C40 tantalum disilicide (0001) surface, 6.6-Å-thick slab by DFT (PBE) => electronic DOS in a window of about ±0.2 eV centered on the Fermi energy 0.885 states/eV per atom
δ-gallium monoselenide in P63mc, #186, free-standing 2D crystal, 1 ML by rev-vdW-DF2 => VBM depth below vacuum 6.03 eV [experiment: GaSe (phase not stated): ionisation energy = 5.4 eV]
2H delafossite copper(I) gallium oxide by MACE-MPA-0 (machine-learned potential) => volume 11.5 Å³/atom [experiment: CuGaO2 (R-3m): volume = 11.32 Å³/atom (diffraction)]
MgZn2S3 in Cm by CHGNet 0.3.0 (machine-learned potential) => volume 21.2 Å³/atom